First-principles data

| Compound | Space group | System | Functional | Remark | Result | observed |
|---|---|---|---|---|---|---|
| NiCu2 | I4/mmm | -1.6% uniaxial strain along [110] | r²SCAN | - | density of states within about 0.2 eV of the Fermi level 0.593 states/eV per atom; mean Fermi velocity 5.009 10⁵ m/s; energy relative to the unstrained cell 0.742 meV/atom; uniaxial stress, positive in tension -1.423 GPa | - |
| LiBeP | #187 | - | r²SCAN | - | density 1.754 g/cm³; mean distance to the nearest neighbour 2.341 Å; lattice constant a 3.595 Å; lattice constant c 3.970 Å; mean distance from the Li site to its 12 nearest neighbours 2.872 Å | LiBeP (anti-PbFCl type, P4/nmm): density 1.98 g/cm³ |
| CdZn3S4 | #25 | - | PET-OMat-S+D3(BJ) (machine-learned potential) | - | volume 20.8 Å³ per atom | - |
| Hf4CuZnN2 | #187 | - | HSE | - | volume 15.5 Å³ per atom | - |
| Nb2CuC | P63/mmc | - | MS-B86bl | - | density of states within about 0.2 eV of the Fermi level 0.687 states/eV per atom | - |
| Ag6TeSe6 | #166 | - | SevenNet-l3i5 (machine-learned potential) | - | energy of formation -0.04 eV per atom | - |
| ZrNiCuAl | #216 | - | r²SCAN | - | energy of formation -0.53 eV per atom | - |
| ZrTiFeAl3 | #160 | - | AM05 | - | density of states within about 0.2 eV of the Fermi level 1.094 states/eV per atom; spin polarisation near the Fermi level -7.72 %; largest spin moment on one atom 1.466 μB | - |
| Ti6HfNb2In3 | #65 | +1.2% (001) biaxial strain | r²SCAN | without LO-TO splitting | top optical phonon 244 cm⁻¹ | - |
| TaIr2Cu | #139 | - | r²SCAN | - | computed band gap 0.00 eV | - |
| Hf3InN | Pmmm | - | PET-OMAD-S (machine-learned potential) | without LO-TO splitting | top optical phonon 595 cm⁻¹ | - |
| LiBiF6 | P312 | - | GGA-PBEsol | - | density 5.129 g/cm³; mean distance to the nearest neighbour 2.022 Å; lattice constant a 5.057 Å; lattice constant c 4.822 Å | - |
| TiTa2Si2 | #127 | - | SOGGA11 | - | volume 16.0 Å³ per atom | - |
| HgTe (mercuric telluride) | #216 | ε_[110] = -0.5%, uniaxial | MS2 | - | computed band gap 0.00 eV | unstrained HgTe (F-43m): band gap 0 eV (a semimetal, at an unstated temperature) |
| WTi2Al | #131 | - | LDA | doubtful: it includes the strain energy of another functional's geometry | energy of formation -0.16 eV per atom | - |
| Ca2AlF8 | #12 | [100]–[010] shear strain: +3% | HSE | - | computed band gap 0.00 eV | - |
| SnSe (tin(II) selenide) | #42 | pressure: 2 GPa | LDA | - | volume 25.3 Å³ per atom | SnSe (Fm-3m) at ambient pressure: volume 27.27 Å³/atom (diffraction) |
| Ru7Al | #42 | - | GGA-PBEsol | - | density of states within about 0.2 eV of the Fermi level 0.930 states/eV per atom | - |
| InGa5Bi6 | #156 | -2% (0001) biaxial strain | r²SCAN | - | strain normal to the (0001) plane 1.397 % | - |
| Al2BP3 | #119 | [001]–[110] shear strain: +6.75% | r²SCAN | without LO-TO splitting | top optical phonon 658 cm⁻¹ | - |
| ScAlN2 | #129 | pressure: 4.5 GPa | PET-OMAD-S (machine-learned potential) | - | lowest optical phonon at the zone centre (negative if imaginary) 195.1 cm⁻¹ | - |
| LiAu2SbS4 | #82 | - | r²SCAN | doubtful: the gap is so narrow that the bands may be inverted | hole mass (harmonic mean over directions) 0.214 m_e | - |
| Ga6AsP3Sb2 | #1 | - | r²SCAN | without LO-TO splitting | top optical phonon 362 cm⁻¹ | - |
| CdCN2 (cadmium carbodiimide) | #122 | +0.75% (100) biaxial strain | r²SCAN | - | lowest optical phonon at the zone centre (negative if imaginary) 25.76 cm⁻¹ | - |